First-principles data

tetragonal MnPtO4 (No. 109); r²SCAN; volume: 10 Å³/atom
monoclinic ZrS3 (No. 11), uniaxial strain ∥ [010]: -3%; LDA; volume: 19 Å³/atom
monoclinic ordered Mg0.25Cd0.25Zn0.5S (No. 8); GGA-PBEsol; volume: 21 Å³/atom
Sn5SiAs6 (Cm); r2SCAN+D3(BJ); volume: 27 Å³/atom
CrB-type YSi (No. 63); LDA; volume: 21 Å³/atom
monoclinic ordered Mg0.5Zn0.5Te0.25S0.75 (No. 8); r2SCAN+D4; volume: 23 Å³/atom
Cd3S2Se (Immm), at 0.5 GPa; HSE; volume: 21 Å³/atom
VMo2CrO6 (R3); HSE; volume: 10 Å³/atom
SrCaBi4O8 (Cm), +1.2% biaxial strain in the (100) plane; PET-OMAD-S+D3(BJ) (machine-learned potential); volume: 16 Å³/atom
trigonal SrClI (No. 156); rVV10; volume: 37 Å³/atom
ZnGa2SiAs4 (I-42m), -2% biaxial strain in the (100) plane; OFR2; volume: 21 Å³/atom
15R-SiC (R3m), at 10 GPa; r²SCAN; volume: 10 Å³/atom [expt.: SiC (P3m1) at ambient pressure: volume = 10.35 Å³/atom (diffraction)]
orthorhombic Ca3YLu2Ir6 (No. 65); HSE; volume: 19 Å³/atom
SrCa2Te3 (P-3m1); PET-OMat-S (machine-learned potential); volume: 34 Å³/atom
rhombohedral H3OCl (No. 160); HSE06+D3 (remark: doubtful: two programs disagree under rVV10); volume: 12 Å³/atom
tetragonal NbRu2Cu (No. 123); r²SCAN; volume: 14 Å³/atom
monoclinic Cs2Cd2SPo2 (No. 12), uniaxial strain ∥ [001]: +1%; LDA; volume: 37 Å³/atom
trigonal K3YNb2O8 (No. 164); GGA-PBEsol; volume: 17 Å³/atom
orthorhombic ordered Ga0.4Al0.6N (No. 44); GGA-PBEsol; volume: 11 Å³/atom
orthorhombic Ba2Al3NiGe4 (No. 21); PET-OMat-S (machine-learned potential); volume: 23 Å³/atom
cubic ZrNbAl4 (No. 216), (001) plane strained biaxially by +1%; optB86b-vdW; volume: 17 Å³/atom
rhombohedral ordered In0.2Ga0.6Al0.2As (No. 160); r²SCAN; volume: 24 Å³/atom
cubic InNbO4 (No. 216); SevenNet-0 (machine-learned potential); volume: 31 Å³/atom [expt.: InNbO4 (P2/c): volume = 11.96 Å³/atom (diffraction)]
rhombohedral Zn2TiPbO6 (No. 146); HSE; volume: 11 Å³/atom